{"compound": "tetragonal Pb2HfSnO6", "space_group": "P4/mmm", "method": "DFT (PBE)", "formation energy from the elements [eV/atom]": -1.9}
{"compound": "Mn2AgTe4", "space_group": "Fd-3m", "method": "PET-OMat-S (machine-learned potential)", "formation energy from the elements [eV/atom]": -0.2}
{"compound": "triclinic ordered InAl0.5Ga0.5Te3", "space_group": "P1", "method": "DFT (PBEsol)", "formation energy from the elements [eV/atom]": -0.3}
{"compound": "MnPt", "space_group": "P4/mmm", "method": "DFT (PBEsol)", "formation energy from the elements [eV/atom]": -0.4}
{"compound": "theta-Ni2Si", "space_group": "P63/mmc", "method": "DFT (PBEsol)", "formation energy from the elements [eV/atom]": -0.6, "experimental value": "Ni2Si (δ, orthorhombic, Pnma): formation enthalpy = -33.6 kcal/mol"}
{"compound": "trigonal Cs2PtGe2", "space_group": "P-3m1", "method": "DFT (PBE)", "formation energy from the elements [eV/atom]": -0.1}
{"compound": "trigonal W3SnS3Se5", "space_group": "P3m1", "method": "PBE+D3(BJ)", "formation energy from the elements [eV/atom]": -0.5}
{"compound": "HfWO5", "space_group": "Cm", "method": "DFT (PBEsol)", "formation energy from the elements [eV/atom]": -2.7}
{"compound": "TiWO5", "space_group": "Pmc21", "method": "DFT (PBE)", "remark": "doubtful: it includes the strain energy of another functional's geometry", "formation energy from the elements [eV/atom]": -2.4}
{"compound": "orthorhombic WSnS2Te2", "space_group": "Imm2", "method": "DFT (PBEsol)", "formation energy from the elements [eV/atom]": -0.3}
{"compound": "GeSb2Se2Te2", "space_group": "Imm2", "method": "PET-OMat-S (machine-learned potential)", "formation energy from the elements [eV/atom]": -0.1}
{"compound": "cubic ordered Sr0.75Ca0.25F2", "space_group": "Pm-3m", "method": "PET-MAD-S 1.6 (machine-learned potential)", "formation energy from the elements [eV/atom]": -4.3}
{"compound": "orthorhombic MnCoNi2", "space_group": "Pmmm", "method": "r2SCAN meta-GGA", "remark": "doubtful: it includes the strain energy of another functional's geometry", "formation energy from the elements [eV/atom]": 0.0}
{"compound": "orthorhombic WSb2", "space_group": "Fdd2", "method": "LAK", "remark": "doubtful: it includes the strain energy of another functional's geometry", "formation energy from the elements [eV/atom]": 0.5}
{"compound": "tetragonal Ti5Cr2Rh", "space_group": "I4/mcm", "method": "DFT (PBE)", "formation energy from the elements [eV/atom]": 0.0}
{"compound": "WC-type NbN", "method": "RPBE", "remark": "doubtful: it includes the strain energy of another functional's geometry", "formation energy from the elements [eV/atom]": -1.0, "experimental value": "NbN (phase not stated): formation enthalpy = -235.9 kJ/mol (298 K)"}
{"compound": "orthorhombic ordered Ba0.5Sr0.5ZrO3", "space_group": "Amm2", "method": "r2SCAN+rVV10", "remark": "doubtful: it includes the strain energy of another functional's geometry", "formation energy from the elements [eV/atom]": -3.7}
{"compound": "defect pyrochlore AgSbO3", "method": "r2SCAN meta-GGA", "formation energy from the elements [eV/atom]": -1.2}
{"compound": "Sr2ZrTaO6", "space_group": "P4/mmm", "method": "SevenNet-0 (machine-learned potential)", "formation energy from the elements [eV/atom]": -3.0}
{"compound": "orthorhombic HfVNbN3", "space_group": "Imm2", "method": "DFT (PBE)", "formation energy from the elements [eV/atom]": -1.3}
{"compound": "cubic VN", "method": "DFT (PBE)", "formation energy from the elements [eV/atom]": -1.0, "experimental value": "formation enthalpy = -218 kJ/mol (face centred cubic)"}
{"compound": "Heusler TiCo2Sn", "space_group": "Fm-3m", "method": "DFT-LDA", "formation energy from the elements [eV/atom]": -0.4, "experimental value": "formation enthalpy = -154 kJ/mol (powder, 298 K, high-temperature direct synthesis calorimetry)"}
{"compound": "tetragonal Ca2CrMoO8", "space_group": "I-4m2", "method": "DFT-LDA", "remark": "doubtful: it includes the strain energy of another functional's geometry", "formation energy from the elements [eV/atom]": -2.7}
{"compound": "Sb4S3Te3", "space_group": "R3m", "method": "PBE+D3(BJ)", "formation energy from the elements [eV/atom]": -0.2}
{"compound": "monoclinic PbLa2ZrO6", "space_group": "P21/c", "method": "DFT (PBEsol)", "formation energy from the elements [eV/atom]": -2.9}
{"compound": "rhombohedral Al4Ga3N5As2", "space_group": "R3m", "method": "PET-OMat-S (machine-learned potential)", "formation energy from the elements [eV/atom]": -0.8}
{"compound": "orthorhombic TiSnSe4", "space_group": "Imma", "method": "DFT (PBE)", "formation energy from the elements [eV/atom]": -0.7}
{"compound": "tetragonal YSc2InN4", "space_group": "P4mm", "method": "PET-MAD-S 1.6 (machine-learned potential)", "formation energy from the elements [eV/atom]": -1.6}
{"compound": "cubic ordered TlCl0.5Br0.5", "space_group": "Fd-3m", "method": "DFT (PBEsol)", "formation energy from the elements [eV/atom]": -0.9}
{"compound": "cubic MgAu4Sn", "space_group": "F-43m", "method": "DFT (PBE)", "formation energy from the elements [eV/atom]": -0.2}
{"compound": "tetragonal HgBa2Ca2Pd3O8", "space_group": "P4/mmm", "method": "DFT (PBEsol)", "formation energy from the elements [eV/atom]": -1.7}
{"compound": "tetragonal LaMn4C4", "space_group": "P42/n", "method": "DFT (PBE)", "formation energy from the elements [eV/atom]": 0.0}